First-principles data

Pt$_{3}$Ga (#69); GGA-PBEsol; density of states within about 0.4 eV of the Fermi level 0.861 states/eV per atom; highest zone-centre vibration of the computed cell 193.2 cm⁻¹
Sc$_{3}$OsRuAu (#139); rVV10; density of states within about 0.4 eV of the Fermi level 0.444 states/eV per atom
YCu$_{3}$AgZn$_{2}$ (#42); AM05 (remark: doubtful: it includes the strain energy of another functional's geometry); energy of formation -0.19 eV per atom
Hg$_{4}$SiGe$_{3}$Se$_{4}$ (#8); HSE06; calculated band gap 0.00 eV
Ta$_{3}$Tl (#123), at 1.5 gigapascals; GGA-PBEsol; calculated band gap 0.00 eV
V$_{3}$Sn (#123); LDA; energy of formation -0.03 eV per atom [lab value: V3Sn (cubic, Pm-3n): formation enthalpy = -66.9 kJ/mol (298 K)]
LaAgCdSb$_{2}$ (#156), strained +1.5% in shear between [11$\bar{2}$0] and [1$\bar{1}$00]; r²SCAN; lowest optical phonon at the zone centre (negative if imaginary) 42.31 cm⁻¹
KNbF$_{6}$ (#225); HSE06; calculated band gap 7.85 eV
CdHgSeTe (Pm), +1.6% uniaxial strain along [001], other dimensions held; sX-LDA; calculated band gap 0.26 eV
GaAlN2 (P3m1); LDA; calculated smallest direct gap 3.016 eV
TiW (#38); LDA; density of states within about 0.2 eV of the Fermi level 1.186 states/eV per atom
SnSiO$_{4}$ (#65), biaxially strained by +1% in the (010) plane; r²SCAN; calculated smallest direct gap 2.728 eV
Mg4ZnSe5 (R3m); HISS; calculated band gap 3.46 eV
Sc$_{4}$Zr$_{3}$TiIn$_{4}$ (#12); HISS; density of states within about 0.4 eV of the Fermi level 0.347 states/eV per atom; spin polarisation near the Fermi level 20.35 %; largest spin moment on one atom 1.989 μB
Ta$_{3}$Au$_{2}$ (#139); mBEEF; energy of formation -0.20 eV per atom
Sr$_{2}$Ir$_{2}$GaGe (#99); LDA; volume 21.7 Å³ per atom
TeSe2 (C2/m), +2% uniaxial strain along [001], other dimensions held; optB88-vdW; energy relative to the unstrained cell 2.608 meV/atom; uniaxial stress, positive in tension 1.442 GPa
NbAl$_{3}$ (#166); HSE06; calculated band gap 0.00 eV [lab value: NbAl3 (tI8 (Al3Ti type), I4/mmm): band gap = 0 eV (a metal, no gap)]
AuZn (#198); GGA-PBEsol; volume 15.6 Å³ per atom [lab value: AuZn (Pm-3m): volume = 16.23 Å³/atom (diffraction)]
calcium hexafluorosilicate (CaSiF₆) (Fm3̄m, No. 225); vdW-DF-cx; lowest optical phonon at the zone centre (negative if imaginary) -88.73 cm⁻¹
PdTeO$_{3}$ (#11), biaxially strained by +1% in the (001) plane; r2SCAN+rVV10; energy relative to the unstrained cell 0.437 meV/atom; mean in-plane stress, positive in tension 0.458 GPa
Hf3NbPd8 (C2/m), on the lattice of NbV3Pd8; GGA-PBEsol (remark: without LO-TO splitting); top optical phonon 270 cm⁻¹
FeSi (Pm-3m), +1% biaxial strain in the (110) plane; CHGNet 0.3.0 (machine-learned potential); lowest optical phonon at the zone centre (negative if imaginary) -117.2 cm⁻¹
Sr$_{2}$NCl (#194), cell parameters taken from Ca$_{2}$NCl; evGW@r2SCAN; calculated band gap 3.06 eV